First-principles data

PET-OMAD-S (machine-learned potential) run on HfZr3N4 (P-6m2) finished: volume per atom = 11.6 A^3/atom
LDA run on TiTaC2 (P4/mmm) finished: volume per atom = 10.3 A^3/atom
PET-OMat-S (machine-learned potential) run on LiHf₂ (I4/mmm) finished: volume per atom = 20.7 A^3/atom
Stillinger-Weber (force field) run on ZnCdSe₂ (P4̄m2), at 6 GPa finished: volume per atom = 23.0 A^3/atom
LDA run on Li₂CN₂ (dilithium cyanamide) (I4/mmm), -3% biaxial strain parallel to (001) finished: volume per atom = 10.6 A^3/atom; vs lab value: unstrained Li2CN2 (I4/mmm): volume = 11.78 Å³/atom (diffraction)
PET-OMAD-S (machine-learned potential) run on Nb₃TaC₄ (Pm3̄m) finished: volume per atom = 11.0 A^3/atom
BLYP+D3 run on CsO (caesium peroxide) (Immm), -1.2% biaxial strain parallel to (001) finished: volume per atom = 27.9 A^3/atom; vs lab value: unstrained CsO (Immm): volume = 26.11 Å³/atom (diffraction)
PBE run on AgGaSn (R3m) finished: volume per atom = 21.9 A^3/atom
PBEsol run on fcc calcium metal (Fm3̄m) finished: volume per atom = 40.6 A^3/atom; vs lab value: volume = 43.93 Å³/atom (298 K, diffraction)
PET-MAD-S 1.6 (machine-learned potential) run on Ca₃SbCl₃ (Pm3̄m) finished: volume per atom = 30.0 A^3/atom
r2SCAN run on CsCl-type cobalt monoaluminide finished: volume per atom = 11.2 A^3/atom
MACE-MPA-0 (machine-learned potential) run on Ag₇Li (Fm3̄m) finished: volume per atom = 17.7 A^3/atom